Calculated properties

formula & space group & case & method & remark & result & measured \\
\hline
LuSc(BO3)2 & R-3c & - & DFT-PBE & - & ρ 5.12 g/cm3; ΔE vs. competing phases 15 meV per atom; cohesive energy per atom 6.97 eV/atom & - \\
NbSrO$_3$ & No. 62 & - & DFT-PBE & - & atomic volume 13.3 A^3/atom & volume = 13.07 Å³/atom (diffraction) \\
cubic ZnLiSb & - & - & DFT (r2SCAN) & - & ΔE$_f$ -0.45 eV/atom & - \\
Cs3OCl & R-3 & - & hybrid DFT (HSE06) & - & theoretical smallest valence-to-conduction band separation at the same k-point 2.45 eV & - \\
SrCrO2 & P4/mmm & transition: Néel & r²SCAN+U fit to orders, mean field & - & mean-field T_N from exchange constants fitted to magnetic orderings 924 K & - \\
NaBiSe$_2$O$_8$ & No. 12 & - & hybrid DFT (HSE06) & - & ΔE$_f$ -0.98 eV/atom & - \\
SnTi$_5$ & No. 189 & - & DFT (r2SCAN) & - & ρ 5.55 g/cm3; cohesive energy per atom 4.60 eV/atom; Fermi-level density of states 1.00 per eV per atom & - \\
La2YMnO6 & P21/c & - & DFT (r2SCAN) & the magnetic order is undecided & site magnetic moment (max.) 3.26 Bohr magnetons; volume magnetization μ$_{0M}$ 0.33 T; energy by which FM order is favored over the best competing order 0.0 meV per magnetic atom & - \\